DFT results

Fe3TlSe3 (P6_3/m), NSP calculation
functional: LDA
theoretical band gap: 0.00 eV

HfMoC (P3m1)
functional: LDA
density of states within about 0.2 eV of the Fermi level: 0.683 states/eV per atom
mean Fermi velocity: 2.212 10⁵ m/s

Fe2Pt3 (I4/mmm), in the Fe2Ni3 lattice
functional: WC
magnetic moment: 1.00 μB/atom

L12 Pt3Ni
functional: r2SCAN
remark: not the ground state; doubtful
magnetic moment: 0.44 μB/atom

VZr3SSe7 (P3m1), in the HfZr3SSe7 lattice
functional: LDA
density of states within about 0.4 eV of the Fermi level: 0.365 states/eV per atom
spin polarisation near the Fermi level: 53.16 %
largest spin moment on one atom: 1.254 μB

cubic perovskite potassium tin triiodide
functional: PET-MAD-S 1.6 (machine-learned potential)
remark: without LO-TO splitting
highest zone-center phonon: 63 cm-1

ordered Cs0.5Na1.5Se3 (Cm)
functional: HSE06@PBE
theoretical band gap: 1.47 eV

rock-salt zirconium(IV) carbide, +4.5% [001] uniaxial strain, lateral dimensions fixed
functional: PBE
density of states within about 0.2 eV of the Fermi level: 0.158 states/eV per atom
mean Fermi velocity: 5.502 10⁵ m/s
energy relative to the unstrained cell: 32.07 meV/atom
uniaxial stress, positive in tension: 16.22 GPa

GeS (germanium(II) sulfide), isolated sheet
functional: PBEsol
hole mass (harmonic mean over directions): 0.189 m_e
mean in-plane Young's modulus of the sheet: 36.05 N/m

BiSb3Se6 (R3m)
functional: PET-OMAD-S+D3(BJ) (machine-learned potential)
bulk modulus: 48 GPa

BaFe2TiO6 (R3)
functional: LDA
largest spin moment on one atom: 3.487 μB

NiRu2Co (P-6m2)
functional: MACE-MPA-0 (machine-learned potential)
remark: without LO-TO splitting
highest zone-center phonon: 220 cm-1

ordered CsCl0.6Br0.4 (Immm)
functional: PET-OMat-S (machine-learned potential)
formation energy: -2.04 eV/atom

ZrOSe (P-4m2)
functional: PBEsol
density: 4.894 g/cm³
mean distance to the nearest neighbour: 2.258 Å
lattice constant a: 3.688 Å
lattice constant c: 9.289 Å
mean distance from the Se site to its 2 nearest neighbours: 2.513 Å

NbTa5C6 (P-3m1)
functional: PET-OMAD-S (machine-learned potential)
bulk modulus: 302 GPa

InGa3Se4 (P3m1), -0.5% biaxial strain in the (0001) plane
functional: r2SCAN
hole mass (harmonic mean over directions): 0.256 m_e

K2SnCl6 (potassium chlorostannate) (P2_1/c)
functional: PBE+D3
remark: doubtful: it includes the strain energy of another functional's geometry
energy relative to the Fm-3m structure: 8.84 meV/atom

ordered Sn0.5Ge0.5O2 (Cmmm), (010) biaxial strain, ε = -3%
functional: WC
electron effective mass: 0.21 m_e

Ti4TeO3 (P-6m2)
functional: r2SCAN
remark: doubtful: it includes the strain energy of another functional's geometry
formation energy: -1.76 eV/atom

rhombohedral elemental bismuth
functional: LDA
volume: 33.9 Å³/atom
experiment: volume 35.38 Å³/atom (diffraction)

TeMoN2Br2 (P-6m2)
functional: PBE
volume: 18.7 Å³/atom

La2Sc2Si3 (P-6m2)
functional: PBEsol
formation energy: -0.32 eV/atom

SiO2 (silicon(IV) oxide) (I-42d), pressure: 8 GPa
functional: non-SCC DFTB (tight binding)
remark: doubtful: it includes the strain energy of another functional's geometry
enthalpy relative to the Ibam structure: -587.9 meV/atom

InGaSSe (P-3m1)
functional: PBE+D3(BJ)
remark: without LO-TO splitting
highest zone-center phonon: 307 cm-1